Computed values

1. TiMo3SSe7 in Pm, #6: optB88-vdW volume 21.2 Å³/atom
2. Y3Co7Pt2 in R-3m, #166: SevenNet-0 (machine-learned potential) volume 15.1 Å³/atom
3. AgInGa5 in P4/mmm, -2.4% biaxial strain in the (110) plane: DFT-r2SCAN volume 19.6 Å³/atom
4. Ir8Co in I4/mmm: DFT-PBEsol volume 13.7 Å³/atom
5. Ir3Pb7 in Im-3m, #229: DFT-r2SCAN volume 24.0 Å³/atom
6. Mg3Y2Lu2Co2 in P2/m, #10: PET-OMat-S (machine-learned potential) volume 23.3 Å³/atom
7. CoNiAl2 in P4/mmm, #123: EAM (force field) volume 13.2 Å³/atom
8. Hf5RhRu4 in P4/mmm, #123, under biaxial strain of -1% in the (001) plane: DFT-r2SCAN volume 16.6 Å³/atom
9. TiPdGe in Pnma, #62, ε_[001] = +1%, uniaxial: DFT-PBEsol volume 15.2 Å³/atom [experiment: unstrained TiPdGe (P-62m): volume = 15.52 Å³/atom (293 K, diffraction)]
10. MnP-type MoAs in Pnma, #62: DFT-r2SCAN volume 16.3 Å³/atom
11. ordered CaAl0.5Ga0.5N in P4mm, #99: SevenNet-0 (machine-learned potential) volume 15.9 Å³/atom
12. ordered ZrSi0.5Ge0.5O4 in I-4m2, #119: SevenNet-l3i5+D3(BJ) (machine-learned potential) volume 11.6 Å³/atom